First-principles data

Ba2Mg3Al (R-3m)
functional: LDA
volume: 29 Å³/atom
experimental value: Ba2Mg3Al (P63/mmc): volume 29.41 Å³/atom (293 K, diffraction)

Fe1 Ni2 Pt2 (C2/m)
functional: HSE06
volume: 13 Å³/atom

ordered Hf0.5Ti0.5C (P4/mmm)
functional: LDA
volume: 11 Å³/atom

HfZr3Zn4 (Im-3m)
functional: r²SCAN
volume: 18 Å³/atom

K2NiF4-type Ba2ZrO4, ε_[100] = -1%, uniaxial
functional: PBEsol
volume: 16 Å³/atom
experimental value: unstrained Ba2ZrO4 (I4/mmm): volume 17.16 Å³/atom (diffraction)

In1 Pd1 Rh1 Zn1 (Cmm2)
functional: r²SCAN+SOC
volume: 15 Å³/atom

Br1 Cl3 Cs1 O1 P1 (P1)
functional: PBEsol
volume: 29 Å³/atom

Rh5Sn3 (Cmmm)
functional: PET-OMat-S (machine-learned potential)
volume: 16 Å³/atom